With r²SCAN, we obtain for Sr2Al2O5 (Pbam) a computed direct gap Eg^dir of 3.65 eV.
Calculations on LiSnP (P63mc, hexagonal) with HSE yield a computed direct gap Eg^dir of 1.82 eV.
Calculations on ZnBe4Te5 (I-4, tetragonal) with HSE yield a computed direct gap Eg^dir of 3.28 eV, a computed band gap in the presence of spin-orbit coupling of 2.45 eV, a density of 5.22 g/cm^3 and an energy above the convex hull of competing phases of 10 meV per atom.
Calculations on ZnAl(PO4)F2 (Pna21, orthorhombic) with HSE yield a computed direct gap Eg^dir of 6.99 eV, a density of 4.11 g/cm^3 and an energy above the convex hull of competing phases of 74 meV per atom.
With HSE, we obtain for WZ InP a computed direct gap Eg^dir of 1.48 eV and a computed band gap in the presence of spin-orbit coupling of 1.45 eV. When InP (P63mc) is measured, the band gap is 1.42 eV (nanostructure, 300 K, photoluminescence).
With HSE, we obtain for LaBiIn2O6 (Pmn21) a computed direct gap Eg^dir of 4.02 eV, a computed band gap in the presence of spin-orbit coupling of 3.67 eV, a density of 8.09 g/cm^3 and an energy above the convex hull of competing phases of 60 meV per atom.
With HSE, we obtain for CsBeSi3P5 (C2/c, monoclinic) a computed direct gap Eg^dir of 1.59 eV.
Calculations on CuIn3P2Te2 (P-4m2, tetragonal) with HSE yield a computed direct gap Eg^dir of 0.81 eV and a computed band gap in the presence of spin-orbit coupling of 0.63 eV.
With HSE, we obtain for LiCd2AlS4 (P21) a computed direct gap Eg^dir of 2.97 eV.
With HSE, we obtain for Na3Mg4Au3Sb2O12 (C2/m) a computed direct gap Eg^dir of 2.04 eV.
Calculations on Ag2GeS2 (C2/m) with HSE yield a computed direct gap Eg^dir of 0.60 eV and a density of 5.01 g/cm^3.
With r²SCAN, we obtain for CdGa2O4 (R-3m) a computed direct gap Eg^dir of 0.85 eV. As measured, CdGa2O4 (Fd-3m) has a band gap of 3.5 eV (powder, diffuse reflectance).